At the r2SCAN level, tetragonal Li3UO4 (space group No. 139) shows a modulus of elasticity in shear of 69 GPa and an E-modulus of 170 GPa. According to r2SCAN, hexagonal CaCu2 (space group No. 191) has a calculated density of 4.79 g/cc, an energy above the lowest-energy combination of other phases of 41 meV/atom, an energy of cohesion of 3.36 eV/atom and a DOS at EF of 0.39 per eV per atom. According to HSE06, Li3AsSe4 (space group I-42m) has a theoretical minimum direct band gap of 2.45 eV, a calculated density of 3.57 g/cc and an energy above the lowest-energy combination of other phases of 10 meV/atom. According to r2SCAN+U, trigonal SrMnRhO6 (space group No. 149) has a theoretical minimum direct band gap of 0.81 eV. According to r2SCAN0, trigonal KTaF6 (potassium hexafluorotantalate(V)) (space group No. 149) has a theoretical minimum direct band gap of 10.19 eV, a calculated density of 3.66 g/cc and an energy above the lowest-energy combination of other phases of 14 meV/atom. At the BEEF-vdW level, rhombohedral Ba2SrY4O9 (space group No. 146) shows a calculated density of 5.22 g/cc. At the r2SCAN level, cubic Fe7NiN2 (space group No. 225) shows a calculated density of 7.36 g/cc, an energy above the lowest-energy combination of other phases of 27 meV/atom, an energy of cohesion of 4.75 eV/atom and a DOS at EF of 0.38 per eV per atom. According to r2SCAN, hexagonal ZrSb (space group No. 194) has a modulus of elasticity in shear of 44 GPa and an E-modulus of 114 GPa. At the HSE06 level, trigonal WO3 (tungstic oxide) (space group No. 159) shows a theoretical minimum direct band gap of 3.77 eV. Experimentally, WO3 (P21/c) has a smallest direct gap of 3.5 eV (direct optical gap, photoelectrochemical). According to r2SCAN+U, λ-manganese(IV) oxide has a max. atomic moment of 2.70 μB and a lowest energy among non-FM spin configurations, referenced to FM of 5 meV per magnetic atom. Experimentally, MnO2 (P42/mnm) has an ordered moment of 2.34 μB (for Mn). At the PBE level, tetragonal AgSnTe2 (space group No. 141) shows a theoretical E_gap of 0.00 eV. At the r2SCAN level, Ca2Au6Zn11 (space group R-3m) shows a magnetization M of 0.00 Bohr magnetons per atom. At the r2SCAN+rVV10 level, orthorhombic LaNbF7 (space group No. 59) shows a magnetization M of 0.00 Bohr magnetons per atom. At the r2SCAN+U+rVV10 level, triclinic RbMnCl4 (space group No. 2) shows a magnetization M of 0.67 Bohr magnetons per atom. According to r2SCAN, trigonal K2Au3 (space group No. 152) has a heat of formation of -0.28 eV/atom. At the a study of an altermagnet's splitting in HSE06 (with r2SCAN's k-mesh correction) level, orthorhombic KBaCuMn2S4 (space group No. 67) shows an average altermagnetic splitting ⟨ΔE⟩ from HSE06 of 0.037 eV.